{"formula": "white tin (Sn)", "case": "-2% biaxial strain in the (001) plane", "xc": "PW91", "density of electronic states g(E) within roughly 0.2 eV on either side of the Fermi level [states/eV per atom]": 0.477, "average Fermi velocity [10⁵ m/s]": 12.49, "E(ε) − E(0) [meV atom⁻¹]": 8.345, "average in-plane stress (tensile positive) [GPa]": -2.536}
{"formula": "Ni3Fe", "sg": "I4/mmm, tetragonal", "case": "+1.2% biaxial strain in the (001) plane", "xc": "CHGNet 0.3.0 (machine-learned potential)", "volume [Å3/atom]": 11.0, "lab value": "unstrained Ni3Fe (Pm-3m): volume = 11.14 Å³/atom (diffraction)"}
{"formula": "ordered Y5Ge1.5Si1.5", "sg": "P-62m, hexagonal", "case": "-0.75% uniaxial strain along [0001]", "xc": "PBEsol", "calculated bandgap [eV]": 0.00}
{"formula": "BaPd2SbBi", "sg": "Pmm2, orthorhombic", "case": "+1.2% biaxial strain in the (001) plane", "xc": "WC", "calculated bandgap [eV]": 0.00}
{"formula": "RhAuPb4", "sg": "I422, tetragonal", "xc": "PBE", "volume [Å3/atom]": 24.7}
{"formula": "InAlP2", "sg": "P-4m2", "xc": "GW (G0W0@PBE)", "calculated direct band gap [eV]": 2.293, "lab value": "Al0.5In0.5P (alloy, F-43m): smallest direct gap = 2.61 eV (film, 6e+17 carriers per cm³, p-type cladding layer in laser structure, photoreflectance)"}
{"formula": "InB7P8", "sg": "Pmm2, orthorhombic", "case": "at 6 GPa", "xc": "LDA", "density of electronic states g(E) within roughly 0.4 eV on either side of the Fermi level [states/eV per atom]": 0.096}
{"formula": "WCu", "sg": "R-3m, rhombohedral", "xc": "WC", "density of electronic states g(E) within roughly 0.2 eV on either side of the Fermi level [states/eV per atom]": 0.620, "average Fermi velocity [10⁵ m/s]": 5.735}
{"formula": "HfTe2", "sg": "P-3m1, trigonal", "xc": "MACE-MPA-0 (machine-learned potential)", "remark": "doubtful: it includes the strain energy of another functional's geometry", "enthalpy of formation [eV/atom]": -0.83}
{"formula": "HAlO2", "sg": "Pa-3", "xc": "SCAN", "volume [Å3/atom]": 6.7, "lab value": "HAlO2 (Pnma): volume = 7.38 Å³/atom (diffraction)"}
{"formula": "zinc-blende HfC", "xc": "GLLB-SC", "conduction-band effective mass [m0]": 0.49}
{"formula": "ScIn2N3", "sg": "P3m1", "xc": "PET-OMAD-S (machine-learned potential)", "enthalpy of formation [eV/atom]": -0.58}